GaSeTeTl (#164), atomically thin sheet, thickness 1 layer by PBE+D3 (remark: doubtful: it includes the strain energy of another functional's geometry) -> formation energy per atom -0.17 eV/atom
strontium hexaboride (#221), neutral strontium monovacancy, B-rich environment, 56 atoms per supercell by DFT (r2SCAN) (remark: doubtful) -> formation enthalpy 2.14 eV
YSi2TaO8 (I-4), neutral Si vacancy (site 1 of 2), 24-atom cell, from the pure elements by AM05 (remark: doubtful: it includes the strain energy of another functional's geometry) -> formation enthalpy 13.43 eV
BiSbSe2Te (R3m) by hybrid DFT (HSE06) -> computed direct gap E_g,dir 0.686 eV [expt.: BiSbSe2Te (tetradymite solid solution, R-3m): band gap = 0.3 eV (77 K, scanning tunneling spectroscopy)]
(11-20) ordered Sn0.75Ge0.25 surface (#156), d_slab = 9.1 Å, hydrogen termination by DFT (LDA) -> E_vac − E_VBM 4.85 eV
Ti2CoPtSi2 (P21/m) by MACE-MPA-0 (machine-learned potential) -> formation energy per atom -0.94 eV/atom
4H-tin disulfide (#186), atomically thin sheet, 2-layer by hybrid DFT (HSE06) -> E_vac − E_VBM 7.30 eV [expt.: SnS2 (P-3m1): ionisation energy = 6.54 eV]
(110) zinc blende gallium arsenide surface (#216), 8.0 Å thick by PBEsol+D3(BJ) -> E_vac − E_VBM 4.97 eV [expt.: ionisation energy = 5.47 eV (single crystal, (110) face, cleaved surface, photoelectric yield spectra)]
GeO6Si2 (#5) by DFT (PBEsol) -> a-axis lattice constant 8.643 Å, lattice parameter b 4.912 Å, unit cell dimension c 5.499 Å
ordered Sn0.25Ge0.75O2 (#5) by DFT (PBEsol) -> mean separation ⟨d⟩ between germanium and its 4 closest neighbors 1.759 Å
niobium pentoxide (#11) by PBE+D3(BJ) (remark: doubtful) -> direction-averaged hole mass m_h (harmonic mean) 3.719 m_e
GeSi3O8 (Pmmm), neutral O interstitial, 36-atom cell, from the pure elements by MACE-MPA-0+D3(BJ) (machine-learned potential) -> formation enthalpy 4.73 eV
(11-20) ordered Mg0.5Zn0.5Se surface (#156), 4.1 Å thick by PW91 -> electron affinity 3.25 eV
Cd4ZnSe4Te (Cm), neutral Se vacancy (site 4 of 4), 30-atom cell by DFT (PBE) -> avg. 1NN radial relaxation around the defect (+ outward, − inward) -0.160 Å, largest host-atom relaxation distance 0.748 Å
ordered WGe0.5Si1.5 (#65), neutral hydrogen interstitial, 24 atoms/cell by DFT (PBE) -> electronic DOS in a window of about ±0.4 eV centered on the Fermi energy 0.173 states/eV per atom
(111) alpha-iron surface, 12.1 Å thick by DFT (PBEsol) -> mean nearest-neighbor separation 2.375 Å, film thickness measured between the outermost atomic centers 11.10 Å, smallest interatomic separation 2.329 Å
(10-10) B4 zinc oxide surface, 8.4 Å thick by DFT (PBEsol) -> computed VBM–CBM gap 1.02 eV [expt.: bulk ZnO (adamantine, P63mc): band gap = 3.3 eV (300 K)]
(010) GeSiTi surface (#43), 10.8 Å thick by vdW-DF-cx (remark: doubtful: it includes the strain energy of another functional's geometry) -> surface energy γ 2.10 J m⁻²
(11-20) ferroelectric lithium niobate surface, 5.1 Å thick by HSE06@PBE -> electron affinity 2.00 eV [expt.: LiNbO3 (R3c): electron affinity = 1.5 eV]
(110) tetragonal zircon bismuth vanadate surface, 10.3 Å thick by hybrid DFT (HSE06) -> computed direct gap E_g,dir 3.793 eV
ordered InP0.8Sb0.2 (#8) by DFT (PBE) -> computed energy gap between occupied and unoccupied states 0.000 eV
Ga3Zr (#139) by DFT (PBE) -> formation energy per atom -0.50 eV/atom
ordered In0.8Ga0.2As (#160) by SevenNet-l3i5 (machine-learned potential) -> isotropic shear modulus μ (Hill approximation) 22.26 GPa, isotropic Young's modulus in the Voigt–Reuss–Hill (VRH) scheme 58.08 GPa, second-order elastic constant C11 81.04 GPa, second-order elastic constant C12 34.54 GPa, second-order elastic constant C13 31.88 GPa, second-order elastic constant C33 87.48 GPa
(10-10) NiPdSi surface (#189), 5.3 Å thick by DFT (PBE) -> electronic DOS in a window of about ±0.2 eV centered on the Fermi energy 0.426 states/eV per atom
wurtzite gallium nitride, zinc substitutional on gallium, 25% Zn doping by DFT (PBE) (remark: doubtful) -> net spin magnetization integrated over the cell 0.222 μ_B, maximum spin magnetic moment on a single atom 0.112 μ_B
CuPdSn8 (#21) by DFT (PBE) -> electronic DOS in a window of about ±0.4 eV centered on the Fermi energy 0.411 states/eV per atom
Al2Ga2GeO8 (#12) by DFT (PBEsol) (remark: without LO-TO splitting) -> highest Γ-point phonon frequency 814 cm^-1
Mg3Zn2CdO6 (P31m) by DFT (r2SCAN) -> a-axis lattice constant 5.746 Å, unit cell dimension c 5.236 Å
MoS2Se2Ti (#156), neutral molybdenum antisite on the titanium site, pure-element reservoirs, 24-atom supercell by DFT (LDA) (remark: doubtful: it includes the strain energy of another functional's geometry) -> formation enthalpy 1.65 eV
indium monoselenide (#160), atomically thin sheet, 3-layer by DFT (LDA) -> E_vac − E_VBM 5.55 eV
cobalt rhodite (#141) by DFT (PBEsol) -> computed largest energy gap near the Fermi level 0.293 eV, computed energy gap between occupied and unoccupied states 0.293 eV
Hg5S3Te2 (R3m), (11-20) surface, 8.8 Å film by DFT (r2SCAN) -> mean nearest-neighbor separation 2.537 Å, film thickness measured between the outermost atomic centers 7.663 Å, smallest interatomic separation 2.463 Å